Computed values

crystal, symmetry, system, method, remark, result, measured
Ta, #194, "(0001)-oriented surface, thickness t = 9.3 Å", r²SCAN+D3(BJ)+SOC, -, electron work function 3.3 eV, Ta (Im-3m): work function = 4.25 eV (value recommended in a review of measurements)
Ir4MnCrTi6, #38, -, PET-OMat-S (machine-learned potential), -, bulk modulus B 206 GPa, -
AlPt9Ta2, #123, "substitutional Nb impurity at the Ta site (NbTa), 1 of 4 replaced", WC, doubtful: it includes the strain energy of another functional's geometry, substitutional energy 0.2 eV, -
MoRu7, P-6m2, -, r²SCAN, -, a 2.717 Å; unit-cell edge length c 17.22 Å; D_calc 12.12 g/cm^3; average nearest-neighbor distance 2.648 Å; minimum interatomic distance 2.630 Å, -